First-principles data

formula & symmetry & case & expt. & method & remark & result \\
\hline
Sr4Cu3In2P5 & P-6m2 & - & - & HSE06 & - & calculated band gap 0.69 eV \\
VO & Pmmn & - & - & harmonic phonons (r2SCAN, with PBE+U's Born charges) & - & softest optical mode frequency at the Γ point (r2SCAN, negative for an unstable mode) 191 cm⁻¹; r2SCAN maximum zone-center phonon frequency without the nonanalytic correction 480 cm⁻¹; ω_min at cell-doubling q-points (r2SCAN, negative if imaginary) 114 cm⁻¹; phonon ω_min (r2SCAN, negative if imaginary, else 0) 0 cm⁻¹; highest r2SCAN phonon frequency 631 cm⁻¹; average phonon frequency (r2SCAN) 345 cm⁻¹ \\
monoclinic Zn(ClO4)2 & P2_1/c & - & - & HSE06 & - & calculated direct gap E_g^dir 6.55 eV \\
Fe3Pt2Al & Cmmm & - & - & r2SCAN+rVV10 & - & magnetic moment 1.53 Bohr magnetons per atom \\
trigonal lithium beryllium oxide Li2BeO2 & P-3m1 & gap: G0W0 & - & the Bethe-Salpeter equation (on r2SCAN's bands) & - & BSE binding energy of the lowest singlet exciton 0.786 eV; energy offset ΔE of the lowest optically bright exciton from the lowest singlet state 0.000 meV; total oscillator strength of the lowest bright exciton 7.05 per nm³; f_osc (first bright exciton, optimal polarization) 21.1 per nm³; singlet–triplet energy gap ΔE_ST 217.4 meV \\
rhombohedral BaSiF6 & R-3m & - & density 4.279 g/cm³ (listed as specific gravity) & r2SCAN & - & calculated density 4.44 g/cc; formation energy with respect to competing phases -159 meV per atom; atomisation energy per atom 5.34 eV atom⁻¹ \\
monoclinic silver lead oxide AgPbO2 & C2/m & - & - & r2SCAN & - & ΔE_f -0.72 eV atom⁻¹ \\
orthorhombic barium tin sulfide BaSnS3 & Pnma & - & - & r2SCAN, of the electrons alone, at long wavelengths & - & RI 2.593; birefringence Δn 0.203 \\
hexagonal platinum indium arsenide Pt2InAs & P-6m2 & - & - & PBEsol & - & ΔE_f -0.37 eV atom⁻¹ \\
K2HgF2 & I4/mmm & - & - & r2SCAN+rVV10 with independent particles and HSE06's gap, where absorption reaches 1 per μm & by direct transitions alone, 1.79 eV above the indirect gap & optical absorption edge taken at α = 1 μm⁻¹ 3.05 eV \\
cubic sodium lutetium palladium boride NaLuPd6B2 & Fm-3m & - & - & r2SCAN & - & magnetic moment 0.00 Bohr magnetons per atom \\
monoclinic NbC2O4 & Cm & - & - & r2SCAN+rVV10 & - & calculated band gap 2.46 eV \\
tetragonal lanthanum tungsten oxide La2WO6 & I-42m & - & La2WO6 (Pmn21): volume 15.04 Å³/atom (298 K, diffraction) & r2SCAN & - & atomic volume 16.6 A^3/atom \\
Re3Se4Cl & P-1 & - & - & r2SCAN+rVV10 & - & effective hole mass m_h* along the direction of largest mass 1.92 m₀; VB1–VB2 splitting at the VBM 0.14 eV; smallest vertical gap to the next band up among states near the conduction band edge 0.35 eV; minimum energy spacing between the highest and second-highest valence bands near the band edge 0.03 eV \\
L10 PtZn & P4/mmm & - & - & anisotropic Eliashberg theory in r2SCAN & - & superconducting transition temperature from anisotropic Eliashberg theory with the r2SCAN functional 0.0 K \\
monoclinic zirconium titanium sulfide ZrTiS4 & P2/m & - & - & r2SCAN & - & calculated density 3.35 g/cc; formation energy with respect to competing phases 23 meV per atom; atomisation energy per atom 5.32 eV atom⁻¹ \\